Calculated properties

[r2SCAN] AgGa2S3Br (space group Cm): V/N = 23.9 A^3/atom
[HSE12] MoMnFeAl (space group F-43m): V/N = 12.0 A^3/atom
[PBEsol] SrMg2AlGe (space group I4mm): V/N = 23.9 A^3/atom
[MACE-MPA-0 (machine-learned potential)] vanadium digermanide (VGe2) (space group P6_222): V/N = 14.6 A^3/atom
[r2SCAN] CsCl-type MnRh, parallel spins: V/N = 13.8 A^3/atom; vs lab value: MnRh (Pm-3m): volume 14.10 Å³/atom (diffraction)
[LDA] NbZn2 (space group I4/mmm): V/N = 14.1 A^3/atom; vs lab value: NbZn2 (P63/mmc): volume 15.02 Å³/atom (diffraction)
[SevenNet-0+D3(BJ) (machine-learned potential)] InGa6Sb7 (space group R3): V/N = 29.6 A^3/atom
[r2SCAN+D3(BJ)] tetrafluorogermane (GeF4) (space group C2/c): V/N = 13.9 A^3/atom; vs lab value: GeF4 (I-43m): volume 16.50 Å³/atom (diffraction)
[BEEF-vdW] Ti3Mo2C2N3 (space group R3m), under an applied pressure of 5 GPa: V/N = 9.9 A^3/atom
[r2SCAN] Ba3CaTa4Ir4 (space group I4mm): V/N = 26.8 A^3/atom
[PBEsol] In5AlN4P2 (space group P3m1): V/N = 17.5 A^3/atom
[r2SCAN] CeRu2CP (space group Cmcm): V/N = 15.0 A^3/atom
[r2SCAN] Na3Ba3As2Bi (space group P-62m), under an applied pressure of 1.5 GPa: V/N = 30.8 A^3/atom
[PBEsol] Pb2SeS3 (space group Fmm2): V/N = 23.7 A^3/atom
[r2SCAN] Mg2LaTaO6 (space group R-3): V/N = 12.8 A^3/atom
[HSE06] ScRhSnAl4 (space group P4/mmm): V/N = 17.8 A^3/atom
[HSE06] Ca2ScTaO6 (space group Fm-3m): V/N = 12.9 A^3/atom
[r2SCAN] Ti3Mo5 (space group Cmmm): V/N = 15.7 A^3/atom
[HSE06] NaTaO2 (space group P6_3/mmc): V/N = 10.8 A^3/atom
[r2SCAN+rVV10] C4HN5 (space group P2_1/c), biaxial ε_∥ = +1.6%, (010) plane: V/N = 12.2 A^3/atom; vs lab value: unstrained C4HN5 (P21/c): volume 12.52 Å³/atom (110 K, diffraction)
[PBEsol] Ba2Mg2Sb3 (space group C2/m): V/N = 33.3 A^3/atom
[MS1] tungsten monophosphide (WP) (space group Fm-3m): V/N = 15.0 A^3/atom; vs lab value: WP (Pnma): volume 14.39 Å³/atom (diffraction)
[PBEsol] Hf3Ga5 (space group Pmmm): V/N = 17.2 A^3/atom
[r2SCAN] ZrRuFeAl (space group F-43m): V/N = 14.7 A^3/atom